First-principles data

hexagonal TiMoCo₆ (P6̄m2, No. 187) (at 8 GPa) was studied in EAM (force field), where its mean atomic volume equals 11.8 Å³ per atom.

Within PET-OMAD-S (machine-learned potential), tetragonal Cs₂AgPbBr₅Cl (I4mm, No. 107) is found to have a mean atomic volume of 33.7 Å³ per atom.

Within GGA-PBEsol, Cd4MgO5 (I4/m) is found to have a mean atomic volume of 12.4 Å³ per atom.

rhombohedral ScZr₂Rh₄Zn (R3̄m, No. 166) (+1.5% biaxial strain in the (11-20) plane) was studied in r2SCAN meta-GGA, where its mean atomic volume equals 16.5 Å³ per atom.

Within GGA-PBEsol, tetragonal Sn₄PbSe₅ (I4/m, No. 87) (+1.2% uniaxial strain along [100]) is found to have a mean atomic volume of 27.0 Å³ per atom.

Within TM, Ba2FePbO6 (Fm-3m) (at 3 GPa) (remark: not the ground state) is found to have a mean atomic volume of 13.7 Å³ per atom.

Within GGA-PBEsol, cubic PtZr (Pm3̄m, No. 221) is found to have a mean atomic volume of 18.2 Å³ per atom. Measurements on it find a volume of 18.13 Å³/atom (diffraction).

Within rev-vdW-DF2, orthorhombic Pb₂SnS₃ (Amm2, No. 38) (-1% uniaxial strain along [001]) is found to have a mean atomic volume of 25.1 Å³ per atom.